DFT results

| Formula | Space group | measured | Functional | Remark | Formation energy [eV per atom] |
|---|---|---|---|---|---|
| calcium molybdate | P4/nbm | CaMoO4 (I41/a): formation enthalpy = -2.668 eV/atom (298.15 K, solution calorimetry and solubility) | LAK | doubtful: it includes the strain energy of another functional's geometry | -2.85 |
| C4H3ClN2 | P21/c | - | r2SCAN+D3(BJ) | doubtful: it includes the strain energy of another functional's geometry | -0.03 |
| GaInN2Y4 | P-6m2 | - | DFT-PBEsol | - | -1.13 |
| HfKTe2 | R3m | - | PET-OMat-S (machine-learned potential) | - | -0.88 |
| MgO2Zn | P3m1 | - | MACE-MPA-0 (machine-learned potential) | - | -2.17 |
| In5Sn3 | P4/mmm | - | DFT-HSE06 | doubtful: it relaxed to a cell whose proportions differ from the given one's by over 8% | 0.05 |
| Eu2GeSnZn2 | P-6m2 | - | PET-OMat-S (machine-learned potential) | - | -0.55 |
| As5Ga4In | Cm | - | DFT-r2SCAN | - | -0.43 |
| CoNi3Si4Ta4 | Pmm2 | - | DFT-HSE06 | - | -0.23 |
| As2TeO6 | Aea2 | - | DFT (LDA) | doubtful: it includes the strain energy of another functional's geometry | -1.30 |
| C5Si3TaTi | P3m1 | - | RPA@r2SCAN | - | -0.14 |
| CuGa2Sc | Cmcm | - | DFT-PBEsol | - | -0.52 |
| CuLaSn2 | Cmcm | - | DFT-r2SCAN | - | -0.60 |
| AuNi2Sn3 | P63/mmc | - | DFT-HSE06 | doubtful: it includes the strain energy of another functional's geometry | -0.25 |
| Ge2Ir3SiTi3 | P-62m | - | PET-OMat-S (machine-learned potential) | - | -0.81 |
| InNiPd4Sn2 | Amm2 | - | DFT-r2SCAN | doubtful: it includes the strain energy of another functional's geometry | -0.38 |